Computed values

Crystal; Space group; Method; Bulk modulus K [GPa]; experiment
rhombohedral chromium tribromide; -; r2SCAN+U+rVV10; 21; bulk modulus = 23 GPa (rhombohedral layered, ambient-pressure phase, 300 K, high-pressure X-ray powder diffraction)
La5ON4; Immm; r2SCAN meta-GGA; 131; -
AsBaCuS4; I-4; r2SCAN+rVV10; 33; -
As3Ca3In; Pnma; r2SCAN+rVV10; 50; -
As4Ca2CoNi3; P-4m2; r2SCAN meta-GGA; 107; -
Nb5Cu4Si4; I4/m; r2SCAN meta-GGA; 194; -
In2SnSr8; C2/m; r2SCAN meta-GGA; 20; -
Ga2S3; I41md; r2SCAN+rVV10; 35; Ga2S3 (Cc): bulk modulus = 49 GPa (powder, high-pressure X-ray diffraction data of Lai et al.)
In3La4Zn; P4/mmm; r2SCAN meta-GGA; 50; -
FeO6Pt2; P-31m; r2SCAN meta-GGA; 194; -
Ag2In3PdY3; P-62m; r2SCAN meta-GGA; 84; -
NiPTi; Pnma; r2SCAN meta-GGA; 205; -
As2AuPdSr; P4/nmm; r2SCAN meta-GGA; 89; -
InO6Sr2V; Fm-3m; r2SCAN meta-GGA; 167; -
Te2Se; P63/mmc; r2SCAN+rVV10; 59; -
NbMn2Ni9; P4/mmm; r2SCAN meta-GGA; 199; -